Ce5Ir4 (Pnma): calculated and measured properties

### Volume
| source | value | notes |
|---|---|---|
| DFT (r2SCAN) | 23.05 Å³/atom | calculated |
| measured | 23.27 Å³/atom | diffraction |